Computed values

crystal; space group; system; theory; remark; result; experiment
GeN; Cmc2₁, No. 36; temperature: 300; Boltzmann equation in r²SCAN; -; "avg. lattice thermal conductivity (LTC) at room temperature with the r2SCAN meta-GGA 42.0 W/mK; lowest directional κ_L at room temperature (r2SCAN, phonon BTE) 23.25 W/mK; lattice thermal conductivity anisotropy ratio κ_max/κ_min at room temperature (BTE, r2SCAN) 2.21; average phonon broadening relative to mode frequency at room temperature from the BTE with the r2SCAN functional 0.39 %; coherence fraction κ_C/(κ_P + κ_C) at room temperature from r2SCAN BTE calculations 0.30 %"; -
Ag₃SbS₄; Pmn2₁, No. 31; -; r²SCAN; -; "crystallographic density D_x 4.92 g/cm3; ΔE vs. competing phases 9 meV per atom; cohesive energy per atom 3.05 eV per atom"; -
Ba₂ZnP₂; Ibam, No. 72; -; r²SCAN; -; K_0 44 GPa; -
AgInSn; F-43m; -; r²SCAN; -; "crystallographic density D_x 7.67 g/cm3; cohesive energy per atom 2.83 eV per atom; density of states at the Fermi level 0.384 per eV per atom"; -
MgZn₂As₂; I4₁/acd, No. 142; temperature: 300; Boltzmann equation in r²SCAN+rVV10; -; "average lattice thermal conductivity at room temperature from the Boltzmann transport equation with r2SCAN 1.70 W/mK; lowest directional κ_L at room temperature (r2SCAN, phonon BTE) 1.52 W/mK; lattice thermal conductivity anisotropy ratio κ_max/κ_min at room temperature (BTE, r2SCAN) 1.18; mean relative phonon linewidth at room temperature (dispersion-corrected r2SCAN) 4.0 %; coherence fraction κ_C/(κ_P + κ_C) at room temperature in vdW-corrected r2SCAN 26 %"; -
V₂WO₆; P3̄1m, No. 162; -; r²SCAN+U with independent particles and r²SCAN+U's gap, at long wavelengths; -; "zero-frequency birefringence at the independent-particle level 0.214; long-wavelength refractive index (IPA) 3.03"; -
La4Al3; I4/mmm; -; r²SCAN; the magnetic order is undecided; total magnetic moment per atom 0.00 μB per atom; -
Tl₂AgAl₃Si₃O₁₂; Cc, No. 9; -; r²SCAN; -; r2SCAN high-frequency relative permittivity 2.62; -
MgTiRuSn; F-43m; -; r²SCAN; -; total magnetic moment per atom 0.00 μB per atom; -
AgAuAs2Te2; P21; -; r²SCAN+rVV10; -; atomic volume 25.2 Å3/atom; -
RbKBaYSe₃I; P2₁/m, No. 11; -; r²SCAN; -; "crystallographic density D_x 4.22 g/cm3; ΔE vs. competing phases 82 meV per atom; cohesive energy per atom 4.05 eV per atom"; -
CrTaO₄; Cmmm, No. 65; -; r²SCAN+U; without LO-TO splitting; ω_max(Γ) 831 cm^-1; -
Y2TaC2; P-3m1; -; r²SCAN+D4; -; "crystallographic density D_x 7.52 g/cm3; ΔE vs. competing phases 20 meV per atom; density of states at the Fermi level 0.43 per eV per atom"; -
CaTi₂O₅; Cmcm, No. 63; -; G0W0 with the Bethe-Salpeter equation (from r²SCAN); estimated for the indirect exciton, with the direct one at 3.88 eV; calculated optical gap E_opt from G_0W_0 plus the Bethe-Salpeter equation 3.81 eV; -
Nd2ScInO6; P31m; -; HSE; 4f levels left out; calculated minimum direct band gap 4.32 eV; -
AgSe; Pa3̄, No. 205; temperature: 300, bands: hse06, carriers: holes, doping: 19; strained cells' levels (r²SCAN, without spin-orbit coupling); -; hole deformation potential 2.0 eV; -
1T-SiTe₂; P3̄m1, No. 164; wavelength: 1240, thickness: 10; r²SCAN, for the best-conducting or the mean polarisation; above a zero of ε1 at 1.17 eV that is too damped to count; ħω_p of the lowest plasmon (most conductive polarisation or polarisation average) 17.66 eV; -
KTaSi₂O₇; P4bm, No. 100; -; r²SCAN; -; calculated VBM–CBM gap 4.65 eV; -
MgCdP₄; Pc, No. 7; -; r²SCAN+rVV10; -; "crystallographic density D_x 3.14 g/cm3; ΔE vs. competing phases 38 meV per atom; cohesive energy per atom 3.21 eV per atom"; -
Al₂CN; Pm, No. 6; -; r²SCAN; the magnetic order is undecided; "maximum on-site magnetic moment 0.40 μB; spontaneous magnetization 0.16 T; absolute value of the spin polarization at E_F 11 %; magnetic energy difference ΔE = E_other − E_FM (lowest-energy other order) 0.0 meV per magnetic atom"; -
Ti₂Be₂C₃; R3̄m, No. 166; -; r²SCAN; -; "ρ_ph(300 K) along the best-conducting direction (r2SCAN) 12.00 μΩ cm; r2SCAN electrical resistivity anisotropy ratio (max/min) 1.23; ρ_ph(77 K) from Ziman's formula with r2SCAN 0.43 μΩ cm; temperature coefficient of the phonon-limited resistivity at room temperature 0.556 % per K; τ_Drude (300 K, r2SCAN) 25.4 fs; ħω_p (r²SCAN) 3.88 eV"; -
Bi4TaV3O16; P2; -; r²SCAN+U; -; formation enthalpy -2.13 eV per atom; -
HfO₂; Pbca, No. 61; -; derived from first-order quasi-harmonic phonons in HSE06 (with r²SCAN's k-mesh correction); -; thermal expansion mismatch (HSE06 mean α_L over 300–1000 K vs. 5 × 10⁻⁶/K) 1.5 10⁻⁶/K; -
Mg₈Ti₂CO₉; R3̄m, No. 166; -; r²SCAN; -; K_0 179 GPa; -
RePt2; P-3m1; -; DFT-LDA; -; "shear modulus G 125 GPa; tensile modulus 333 GPa"; -
triclinic FeVO₄; P1̄, No. 2; -; r²SCAN+U; -; K_0 97 GPa; bulk modulus = 80 GPa (give or take 4, by x-ray diffraction under pressure, on a single crystal)
Na₂Cd₃SnO₆; P3₁12, No. 151; -; r²SCAN; -; calculated VBM–CBM gap 1.32 eV; -
Pt₂Au₄Ga; I4/mmm, No. 139; -; r²SCAN; -; formation enthalpy -0.22 eV per atom; -
defect chalcopyrite ZnGa₂Te₄; -; (100) face; r²SCAN+rVV10; -; surface energy per unit area 0.55 J/m^2; -
SrMg₂N₂; P6₃/mmc, No. 194; -; HSE; -; calculated VBM–CBM gap 2.58 eV; -
SmMnSbO; P4/nmm, No. 129; -; r²SCAN; 4f moments left out; total magnetic moment per atom 0.00 μB per atom; -
Mg3IrO6; R-3; -; r²SCAN; -; total magnetic moment per atom 0.00 μB per atom; -